First-principles data

r2SCAN predicts that hexagonal GeN2OZn2 (P63mc) has a magnetic moment of 0.00 μ_B/atom. r2SCAN predicts that the (110) surface of orthorhombic O7SeTe2 (Pmn21) has a γ_surf of 0.32 J/m2. r2SCAN+rVV10 predicts that rhombohedral Ho2I2Si (R-3m) has a D_calc of 6.43 g/cm^3 and a ΔE vs. competing phases of -28 meV/atom. band alignment in G0W0 (on r2SCAN's bands) gives the (110) surface of cubic barium strontium titanium oxide (BaSr3Ti4O12) (Im-3m) (remark: about 0.4 eV less on a face of like energy; a learned potential puts a cut that couldn't be used 0.15 J/m² lower) a G0W0 ionization potential of the most stable surface of 7.19 eV and a G0W0 electron affinity of 3.57 eV. r2SCAN gives the (331) surface of cubic ZrNi4Sn intermetallic (F-43m) a γ_surf of 1.83 J/m2. RPBE predicts that δ-AuSn (remark: on (10−10)) has an EDL capacitance calculated with the RPBE functional of 18.5 μF/cm² and a PZC (RPBE) of -0.62 V. r2SCAN gives the (11-20) surface of trigonal ScPd2In2 intermetallic (P-3m1) an E_vac − EF of 4.02 eV. r2SCAN gives orthorhombic sodium trithiophosphate (Cmc21) a ΔEf of -1.41 eV/atom. r2SCAN predicts that olivine-type Ca2S4Sn has a magnetic moment of 0.00 μ_B/atom. r2SCAN+rVV10 gives the (001) surface of monoclinic As2SSe2 (C2/m) a γ_surf of 0.26 J/m2. In the lab, FeAsO4 (P21/c) shows a volume of 12.36 Å³/atom (diffraction). HSE06 gives monoclinic ferric arsenate (P21/c) an average volume per atom of 12.7 Å³ per atom. HSE06+D3 predicts that monoclinic gallium aluminum nitride (GaAl3N4) (Pm) has an average volume per atom of 10.4 Å³ per atom. r2SCAN+rVV10 predicts that GaSb2Te (P4/mmm) has a rigidity modulus of 27 GPa and a Young's modulus of 69 GPa. r2SCAN gives the (010) surface of orthorhombic Ba2Pd5Sn3 intermetallic (Ibam) an E_vac − EF of 3.50 eV. r2SCAN gives triclinic cadmium bismuth antimonide (CdBiSb) (P1) a ΔEf of 0.05 eV/atom. r2SCAN+rVV10 gives trigonal gallium aluminum oxide (Ga4Al2O9) (P-3c1) a bulk elastic modulus of 246 GPa. HSE06 predicts that melilite CoO7Si2Sr2 has a calculated minimum direct band gap of 4.54 eV. r2SCAN+rVV10, against HSE06's band edges gives interstitial Si in In2AlSb3 (I-4m2) a donor level below the CBM of 0.26 eV, an acceptor ionisation energy (EA − EV) of 0.68 eV and a min(ET − EV, EC − ET) for the deepest defect level of 0.44 eV. PBEsol predicts that tetragonal chromium silicide (Cr3Si4) (I4/mmm) has a ΔEf of -0.41 eV/atom. r2SCAN gives tetragonal potassium strontium niobium oxide (KSrNb2O6) (P4/mmm) a ΔEf of -2.98 eV/atom. r2SCAN+rVV10 predicts that the (111) surface of AgMnBr4 (P21/c) has a γ_surf of 0.25 J/m2. r2SCAN0 predicts that monoclinic rubidium barium strontium oxide (RbBa7Sr8O16) (C2/m) has a D_calc of 5.50 g/cm^3 and a ΔE vs. competing phases of 75 meV/atom. r2SCAN+rVV10 predicts that hexagonal rubidium cadmium oxide (Rb6CdO4) (P63mc) has a ΔEf of -1.24 eV/atom. r2SCAN gives the (40-1) surface of monoclinic Fe2Co13 intermetallic (C2/m) a γ_surf of 2.63 J/m2. r2SCAN predicts that orthorhombic tantalum niobium sulfide (Ta2NbS6) (Cmcm) has a magnetic moment of 0.00 μ_B/atom. r2SCAN gives hexagonal barium zinc beryllium oxide (BaZnBe2O4) (P-62c) a calculated band gap of 3.25 eV. the study of adsorption in HSE06 (starting from r2SCAN's structures) gives the (10-14) surface of rhombohedral calcium cadmium oxide (CaCdO2) (R-3m) (remark: at this coverage) a hybrid-DFT (HSE06) adsorption energy for *H of 0.47 eV. RPBE predicts that the (10-1) surface of monoclinic europium zinc phosphide (Eu2Zn2P3) (C2/m) has a RPBE adsorption energy of N of 1.04 eV. r2SCAN gives the (20-1) surface of monoclinic niobium vanadium carbide (Nb2VC2) (C2/m) a γ_surf of 2.07 J/m2. DD-RSH-CAM with spin-orbit coupling predicts that palmierite-type Ba3Nb2O8 (R-3m) has a calculated Eg^dir − Eg (DD-RSH-CAM) of 0.06 eV. r2SCAN predicts that Mn2Ti3O8 (P4332) has a calculated band gap of 2.18 eV. RPBE gives the (001) surface of tetragonal hafnium vanadium germanide (HfVGe) (I4/mmm) a CO adsorption energy using the revised PBE functional of Hammer, Hansen and Nørskov of -1.449 eV.